CoPt (P2/m)
functional: SevenNet-l3i5 (machine-learned potential)
average volume per atom: 14 A^3/atom
experiment: CoPt (P4/mmm): volume = 13.34 Å³/atom (diffraction)